Compound; Space group; Case; Functional; Remark; Result; observed
BiSbSTe2; C2/m; -; PET-OMAD-S+D3(BJ) (machine-learned potential); -; bulk elastic modulus 43 GPa; -
scandium aluminate; Cm; -; DFT-PBEsol; -; "ρ_calc 3.831 g/cm^3; nearest-neighbor distance averaged over all atoms 1.877 Å; unit-cell parameter a 11.76 Å; cell length b 3.087 Å; c 5.747 Å; conventional-cell β 94.62 °"; ScAlO3 (perovskite, Pnma): density = 4.28 g/cm³
CsCNS; Pnma; (100) surface, 12.3 Å film; r2SCAN+D3(BJ)-ATM; -; surface formation energy 0.2 J/m²; -
Y2ScAlN4; R3m; neutral V_{N} defect (next to 6 Y), 32-atom cell; DFT-r2SCAN; -; "average outward displacement of the defect's nearest neighbors 0.049 Å; largest host-atom relaxation distance 0.061 Å"; -
InAu3O2; R-3m; (0001) surface, 10.1 Å film; DFT-PBEsol; -; calculated energy band gap 0.0 eV; -
schiavinatoite (BNbO4); -; -; DFT (LDA); doubtful: it includes the strain energy of another functional's geometry; ΔE_f -3.0 eV per atom; -
Zn2VAsO7; Cm; N_{O} defect (site 3 of 5), 1 in 21; DFT-PBEsol; -; substitution energy 4.7 eV; -
GeSi3C3Sn; Cm; -; DFT-PBEsol; -; V/N 14 Å3/atom; -
Ca3SiO; Imma; -; DFT-r2SCAN; -; "calculated largest eigenvalue gap in the neighborhood of the Fermi level 0.238 eV; calculated energy separation between the highest filled and lowest empty states 0.238 eV"; band gap = 0.87 eV (powder, diffuse reflectance)
Al3PAsSb; P3m1; -; PBE0; -; "calculated largest eigenvalue gap in the neighborhood of the Fermi level 1.830 eV; calculated energy separation between the highest filled and lowest empty states 1.830 eV"; -
D023 zirconium trialuminide; -; (100) surface, 8.0 Å film; r2SCAN+D3(BJ); -; surface formation energy 2.1 J/m²; -
Ti3Co3SiGe2; P-6; -; DFT-PBE; -; V/N 14 Å3/atom; -
NbMoS2Se2; P3m1; Sb_{Mo} defect, 1 in 4; PBE+D3(BJ); doubtful: the cell isn't fully relaxed; substitution energy 4.1 eV; -
SrPbHfTiO6; I-4; -; DFT-r2SCAN; -; highest zone-center phonon frequency of the computed cell 819.0 1/cm; -
LuGaO3; R3c; -; DFT-PBE; -; static dielectric constant 17; -
MoReSe4; Cm; 2D sheet, 2 layers; DFT-PBEsol; -; D(E) averaged from about 0.2 eV below to about 0.2 eV above E_F 0.412 states/eV per atom; -
K2Be2AsP; P-6m2; Ge substituting for As, 1 in 4; MACE-MPA-0+D3(BJ) (machine-learned potential); -; substitution energy 1.9 eV; -
Mn3Ir; -; (0001) film, about 8 Å thick, with Al for the outermost Mn; DFT-PBEsol; -; work function Φ 4.7 eV; -
CdHgTe2; P-4m2; -; Stillinger-Weber (force field); -; V/N 34 Å3/atom; -
GaScO3; R32; -; HSEsol; -; calculated energy band gap 5.6 eV; -
CdHg2SeTe2; P3m1; Cl_{Se} defect, 1 in 4; MACE-MPA-0 (machine-learned potential); -; substitution energy -0.4 eV; -
LiAl; I41/amd; neutral Al-on-Li antisite, under -0.75% of biaxial strain in the (001) plane, 32-atom cell; DFT-PBEsol; -; D(E) averaged from about 0.4 eV below to about 0.4 eV above E_F 0.223 states/eV per atom; -
moganite (SiO2); C2/c; (001) surface, 3.4 Å film; HSE06@PBE; -; calculated energy band gap 6.7 eV; bulk SiO2 (phase not stated): band gap = 8.8 eV (approximate value)
HfZrN2; I41/amd; -; PET-OMAD-S (machine-learned potential); -; ΔE_f -2.0 eV per atom; -
Ti2CuAl; Pmmm; neutral Cu vacancy, 32-atom cell, from the pure elements; PET-MAD-S 1.6 (machine-learned potential); -; energy of formation 2.1 eV; -
A15 V3Si; Pm-3n; Sb substituting for Si, 1 in 8; DFT-r2SCAN; -; substitution energy 1.0 eV; -
GaAlO3; R-3; (10-11) surface, 8.1 Å film; PBE0@PBE; -; calculated smallest valence-to-conduction band gap at the same k-point 5.382 eV; GaAlO3 (alloy, R-3c): band gap = 6.45 eV (film, XPS energy-loss onset)
In2SbAs; P-4m2; neutral V_{As} defect, 32-atom cell, from the pure elements; DFT-PBEsol; doubtful; energy of formation 2.2 eV; -
CoNi2Si6; Immm; (100) surface, 5.7 Å film; DFT-PBEsol; -; work function Φ 5.0 eV; -
Pt2GeSi; -; slab cut parallel to the (001) plane, about 11 Å thick (on the ordered crystal's own axes), with C for the outermost Si; vdW-DF-C09; -; work function Φ 4.5 eV; -
Fe3Ni2; R-3m; -; DFT-r2SCAN; doubtful: it includes the strain energy of another functional's geometry; ΔE_f 0.0 eV per atom; -
Zr10CuAuSn6; P-31m; -; DFT-PBEsol; doubtful: it includes the strain energy of another functional's geometry; ΔE_f -0.6 eV per atom; -